{"formula": "SrAgSi3", "sg": "I4mm", "xc": "PET-MAD-S 1.6 (machine-learned potential)", "softest optical mode frequency at q = 0 (negative if unstable) [cm^-1]": 94.39}
{"formula": "ZrMoCN", "sg": "P3m1", "xc": "DFT (PBEsol)", "softest optical mode frequency at q = 0 (negative if unstable) [cm^-1]": 143.3}
{"formula": "Cs₄HfSnCl₁₂", "sg": "R3̄m", "xc": "DFT-LDA", "softest optical mode frequency at q = 0 (negative if unstable) [cm^-1]": 30.59}
{"formula": "Cu₆MgO₄", "sg": "P6₃mc", "xc": "rigid-ion Morse (force field)", "remark": "doubtful: it relaxed to a cell whose proportions differ from the given one's by over 8%", "softest optical mode frequency at q = 0 (negative if unstable) [cm^-1]": -87.08}
{"formula": "ScGaTe3", "sg": "P3m1", "xc": "PBE+D3(BJ)", "softest optical mode frequency at q = 0 (negative if unstable) [cm^-1]": -30.91}
{"formula": "YCd₄SbO₄", "sg": "P4/mmm", "case": "pressurized to 7.5 GPa", "xc": "DFT (PBE)", "softest optical mode frequency at q = 0 (negative if unstable) [cm^-1]": 16.63}
{"formula": "LiGaO₂", "sg": "I4₁/amd", "measured": "LiGaO2 (Pna21): electronic permittivity = 3.05 (along a), refractive index = 1.7477 (single crystal, at 500 nm, least principal value)", "xc": "DFT (PBEsol)", "softest optical mode frequency at q = 0 (negative if unstable) [cm^-1]": 173.8, "one-third of the trace of the high-frequency dielectric tensor": 4.010, "n_∞ (orientational average)": 2.002, "n_e − n_o": -0.004}
{"formula": "MgNiO₂", "sg": "C2/m", "xc": "PET-OMat-S (machine-learned potential)", "softest optical mode frequency at q = 0 (negative if unstable) [cm^-1]": 159.7}
{"formula": "α-GeSe", "sg": "Pnma", "case": "+2% biaxial strain in the (100) plane, other dimensions held", "xc": "rVV10", "softest optical mode frequency at q = 0 (negative if unstable) [cm^-1]": 22.30}
{"formula": "BiSbI6", "case": "sheet", "xc": "DFT (PBE)", "softest optical mode frequency at q = 0 (negative if unstable) [cm^-1]": 26.35}
{"formula": "Cd₆S₅Se", "sg": "P3̄m1", "xc": "MACE-MPA-0 (machine-learned potential)", "softest optical mode frequency at q = 0 (negative if unstable) [cm^-1]": 35.52}
{"formula": "half-Heusler TiPtGe", "sg": "F4̄3m", "case": "(111) biaxial strain, ε = +0.5%", "xc": "DFT (PBEsol)", "softest optical mode frequency at q = 0 (negative if unstable) [cm^-1]": 195.3}
{"formula": "InSe", "case": "sheet", "xc": "DFT-LDA", "softest optical mode frequency at q = 0 (negative if unstable) [cm^-1]": 66.42}
{"formula": "Zn₅S₂Se₂Te", "sg": "Imm2", "xc": "SevenNet-l3i5 (machine-learned potential)", "softest optical mode frequency at q = 0 (negative if unstable) [cm^-1]": 42.58}
{"formula": "ZnHfTa₂O₈", "sg": "P2", "xc": "MACE-MPA-0 (machine-learned potential)", "softest optical mode frequency at q = 0 (negative if unstable) [cm^-1]": 86.35}
{"formula": "Cd₂SSe", "sg": "P4/mmm", "xc": "r²SCAN+D4", "softest optical mode frequency at q = 0 (negative if unstable) [cm^-1]": 43.94}